Simulation summary

DFT (PBEsol) run on La2Pt3ZnSn4 (space group P-4m2), biaxially strained by +3% in the (001) plane finished: volume = 22.7 Å3/atom
rVV10 run on C7H6N2O8 (space group C2) finished: volume = 9.7 Å3/atom; vs experiment: volume = 10.34 Å³/atom (293 K, diffraction)
r2SCAN meta-GGA run on Cu3In2Bi (space group Amm2) finished: volume = 19.7 Å3/atom
r2SCAN meta-GGA run on calcium metavanadate (space group C2/m), biaxially strained by +2.4% in the (001) plane finished: volume = 14.6 Å3/atom
SevenNet-0 (machine-learned potential) run on cadmium monoxide (space group P3m1) finished: volume = 17.0 Å3/atom; vs experiment: CdO (Fm-3m): volume = 12.95 Å³/atom (diffraction)
DFT (PBEsol) run on Ta2Mn2Cr3Ru (space group Pmmm) (remark: doubtful) finished: volume = 13.3 Å3/atom
r2SCAN meta-GGA run on Mo4Pd3Pt (space group Fmm2) finished: volume = 15.1 Å3/atom
HSE06 hybrid DFT run on Sc5CuSe6S2 (space group R3m), biaxially strained by -0.5% in the (0001) plane finished: volume = 23.4 Å3/atom
r2SCAN meta-GGA run on Al5Sb3Se3 (space group Pmm2) finished: volume = 28.5 Å3/atom
r2SCAN+rVV10 run on AgNi8CuSn2 (space group P3m1) finished: volume = 12.4 Å3/atom
DFT (PBEsol) run on CoIrGe2 (space group P21), uniaxial strain ∥ [001]: -0.8% finished: volume = 13.4 Å3/atom
DFT (PBEsol) run on W3MoGe2Si6 (space group Pm), uniaxial strain ∥ [010]: +1% finished: volume = 13.9 Å3/atom